[PBEsol] CoNi3 (R-3m), -1% uniaxial strain along [0001]: average volume per atom = 10 Å^3/atom
[PET-MAD-S 1.6 (machine-learned potential)] rutile-type BeF2 (P42/mnm): average volume per atom = 7 Å^3/atom [lab value: BeF2 (P6222): volume 12.43 Å³/atom (diffraction)]
[PBEsol] InAlSb2 (P3m1): average volume per atom = 32 Å^3/atom
[r²SCAN] BaSrHf2O6 (P4/mmm), at 3 GPa: average volume per atom = 14 Å^3/atom
[PBEsol] VO2 (I4/m): average volume per atom = 12 Å^3/atom [lab value: VO2 (P21/c): volume 9.79 Å³/atom (diffraction)]
[r²SCAN] Cd2ZnSe3 (I-4m2), (001) plane strained biaxially by +2%: average volume per atom = 27 Å^3/atom
[non-SCC DFTB (tight binding)] beta-cristobalite SiO2 (I-42d), at 7.5 GPa (remark: doubtful: it relaxed to a cell whose proportions differ from the given one's by over 8%): average volume per atom = 11 Å^3/atom [lab value: SiO2 (P3221) at ambient pressure: volume 12.58 Å³/atom (298 K, diffraction)]
[r²SCAN] fluorite cadmium fluoride (Fm-3m): average volume per atom = 13 Å^3/atom [lab value: volume 13.03 Å³/atom (diffraction)]
[rev-vdW-DF2] lead(II) oxide (PbO) (Pmn21), (010) plane strained biaxially by +0.75%: average volume per atom = 19 Å^3/atom [lab value: unstrained PbO (P4/nmm): volume 19.63 Å³/atom (78 K, diffraction)]
[LAK] Li3In2 (R-3m): average volume per atom = 20 Å^3/atom [lab value: volume 19.18 Å³/atom (diffraction)]
[SevenNet-l3i5 (machine-learned potential)] K8LiAlP4 (C2/m): average volume per atom = 37 Å^3/atom
[PET-OMat-S (machine-learned potential)] IrAl3 (C2/m): average volume per atom = 15 Å^3/atom
[r²SCAN] NiZnSn2 (P-3m1), P = 2.5 GPa: average volume per atom = 19 Å^3/atom
[optB88-vdW] SbTaBi2F2 (P-6m2): average volume per atom = 21 Å^3/atom
[rigid-ion Morse (force field)] GeSiO4 (Ima2): average volume per atom = 21 Å^3/atom
[rigid-ion Morse (force field)] Sr2TiSnO6 (Fm-3m), (110) plane strained biaxially by +1%: average volume per atom = 13 Å^3/atom
[PBE+U] KMnFeF6 (C2/c): average volume per atom = 17 Å^3/atom
[PBEsol+D3] tellurium-I, +1.6% strain applied along the [11-20] axis: average volume per atom = 31 Å^3/atom [lab value: unstrained Te (P3221): volume 33.77 Å³/atom (diffraction)]
[PBEsol] WMo6 (Fmmm), (001) plane strained biaxially by +2.25%: average volume per atom = 16 Å^3/atom
[MACE-MPA-0 (machine-learned potential)] Cu7AuIn4 (P2/m): average volume per atom = 16 Å^3/atom
[PBE] Ti2Cr2AlN3 (P63mc), -1.5% biaxial strain in the (0001) plane: average volume per atom = 11 Å^3/atom
[AM05] BiSb (R3m): average volume per atom = 33 Å^3/atom
[PBE] HfTi2Ni3Sn3 (Imm2): average volume per atom = 18 Å^3/atom
[GFN1-xTB (tight binding)] W4SSe7 (P3m1), +3.6% strain applied along the [1-100] axis: average volume per atom = 19 Å^3/atom
[CHGNet 0.3.0 (machine-learned potential)] iron (Fe) (Fm-3m): average volume per atom = 11 Å^3/atom [lab value: Fe (Im-3m): volume 11.78 Å³/atom (diffraction)]
[PBE] Nb9Co4Si (I4/mcm): average volume per atom = 16 Å^3/atom
[r²SCAN] Al4ZrC4 (P-3m1), -1% uniaxial strain along [1-100]: average volume per atom = 12 Å^3/atom
[CHGNet 0.3.0 (machine-learned potential)] MgCaO2 (R-3m), +1% biaxial strain in the (11-20) plane: average volume per atom = 12 Å^3/atom
[PBE] InSc2F9 (Cmmm): average volume per atom = 17 Å^3/atom
[SevenNet-0 (machine-learned potential)] Fe3Co3Ni4 (P4mm), +1% strain applied along the [001] axis: average volume per atom = 11 Å^3/atom
[MACE-MPA-0 (machine-learned potential)] La2RuAlO6 (Fm-3m): average volume per atom = 12 Å^3/atom
[LDA] GeWO5 (I4mm): average volume per atom = 16 Å^3/atom